DFT results

formula & symmetry & case & theory & calculated smallest direct gap [eV] & measured \\
\hline
trigonal ScAl₄BN₆ & P3m1, #156 & - & PBEsol & 2.331 & - \\
Ag2ZnGeS4 & I-42m & - & r²SCAN & 0.998 & band gap 2.5 eV (tetragonal) \\
monoclinic AlTaO₄ (aluminum tantalate) & C2/m, #12 & uniaxial strain ∥ [010]: +4.5% & r²SCAN & 4.654 & - \\
rhombohedral Mg₂Cd₂Zn₃S₇ & R3m, #160 & - & PBE & 1.506 & - \\
CaFCl & P63/mmc & +0.75% uniaxial strain along [1-100] & r²SCAN & 6.207 & - \\
ZnO & P63/mmc & - & PBE+D3(BJ) & 0.691 & ZnO (P63mc): band gap 3.37 eV (powder, 10 K, photoluminescence) \\
LaLuAl2O6 & P-3m1 & - & HSE06@PBE & 5.310 & - \\
rhombohedral ZnSnSeTe & R3m, #160 & - & PBE & 0.453 & - \\